First-principles data

[DFT-r2SCAN] AsGa3In2P4 (space group Cm), at 4 GPa (remark: doubtful): average electron effective mass = 0.21 m_e
[PET-OMAD-S (machine-learned potential)] AuCu4Rh (space group Pmmm), +1.5% biaxial strain in the (001) plane: volume per atom = 12.9 Å3/atom
[DFT-HSE06] Mn2Ir3Ge (space group P63/mmc) (remark: not the ground state): electronic density of states near the Fermi level (within about 0.4 eV) = 0.458 states/eV per atom, spin polarization near the Fermi level = 4.79 %, maximum spin magnetic moment on a single atom = 4.464 μB
[PET-OMAD-S (machine-learned potential)] RhV (space group P4/mmm), at 6 GPa: volume per atom = 12.8 Å3/atom; vs experiment: RhV (P4/mmm) at ambient pressure: volume = 13.58 Å³/atom (diffraction)